Computed values

Experimentally, GdRh2Si2 (I4/mmm) has a = 4.042, c = 9.986 Å (ThCr2Si2-type tetragonal, powder X-ray diffraction). B3LYP gives GdRh2Si2 (space group #139) a unit cell dimension a of 4.096 Å and a lattice parameter c of 10.075 Å.
When PbBiO2Cl (Cmcm) is measured, the optical gap is 2.45 eV (at an unstated temperature, by diffuse reflectance, on a powder). QSGW with the vertex predicts that PbBiO2Cl (space group #63) (r2SCAN-optimized structure) has a calculated band gap E_g of 4.02 eV.
Experiment gives SiP2O7 (Pa-3) a highest zone-centre phonon of 1234 cm⁻¹ (cubic, polycrystal, Ag mode, Raman spectroscopy). r²SCAN+rVV10 gives SiP2O7 (silicon pyrophosphate) (space group #205) (remark: without LO-TO splitting) a top zone-centre optical mode of 1364 cm^-1.
When Zr5Pb3 (P63/mcm) is measured, the formation enthalpy is -404.8 kJ/mol, or -0.5244 eV/atom (high-temperature direct synthesis calorimetry). PET-OMat (a learned potential that was trained on PBE), at its own relaxed structure and not DFT's gives Zr5Pb3 (space group #193) a ΔH_f of -0.26 eV/atom.
Measurements on MnCO3 (R-3c) find a C11 of 224 GPa (Brillouin scattering), a C12 of 93 GPa (Brillouin scattering) and a C13 of 76 GPa (Brillouin scattering). PBE+D3 gives rhodochrosite (manganese carbonate) (space group #167) (remark: D3 may have made this false) a G_iso of 44.3 GPa, an orientation-averaged Young's modulus of 116 GPa, an isotropic transverse contraction ratio of 0.315, a single-crystal elastic constant C11 of 205 GPa, a single-crystal elastic constant C12 of 88.9 GPa and a single-crystal elastic constant C13 of 69.9 GPa.
When Nb3Pb (Pm-3n) is measured, the formation enthalpy is -41.6 kJ/mol (high-temperature direct synthesis calorimetry). revPBE+D3 gives A15 Nb3Pb (space group #223) a ΔH_f of 0.08 eV/atom.
AM05 predicts that chalcopyrite cadmium tin arsenide has a bulk modulus K of 52 GPa.
Measurements on NaF (Fm-3m) find a volume of 12.44 Å³/atom (303 K, diffraction). vdW-DF2 predicts that rock-salt sodium fluoride has a volume of 12.8 Å3/atom.
PBE gives FeGe(OH)6 (space group #1) a G_iso of 46.5 GPa, an orientation-averaged Young's modulus of 116 GPa and an isotropic transverse contraction ratio of 0.243.
HSEsol predicts that paramelaconite (Cu4O3) has a ΔH_f of -0.64 eV/atom.
When BaSnS2 (P21/c) is measured, a = 6.092, b = 12.162, c = 6.246 Å (monoclinic, P21/c setting, powder XRD, on the paper's own axes). r²SCAN0 gives BaSnS2 (space group #14) a unit cell dimension a of 6.125 Å, a unit cell dimension b of 12.291 Å, a lattice parameter c of 6.291 Å and a lattice parameter β of 96.57 degrees.
Experimentally, NaI (Fm-3m) has a static permittivity of 6.6 (4.2 K). r²SCAN+D3 predicts that rock-salt sodium iodide has a static ε_r of 6.5.
Experimentally, Co3Sn2S2 (R-3m) has a saturation moment per atom of 0.12 μB (shandite, single crystal, 5 K, VSM hysteresis loop with fit). BLYP gives shandite-type Co3Sn2S2 a net magnetization of 0.14 μ_B/atom.
In the lab, TeO2 (P41212) shows an electronic permittivity of 5.38 (alpha, tetragonal paratellurite, single crystal, along c, 300 K, FT-IR reflectance). PBE gives paratellurite (tellurium dioxide) a high-frequency dielectric constant ε_∞ of 5.51.
In experiments on UB2 (P6/mmm), the volume is 11.28 Å³/atom (diffraction). vdW-DF-cx gives UB2 (space group P6/mmm) a volume of 10.9 Å3/atom.
As measured, K4Ge(P2S6)2 (monoclinic) has a band gap of 3.0 eV (single crystal). MS2 gives K4Ge(P2S6)2 (space group #15) a calculated band gap E_g of 2.67 eV.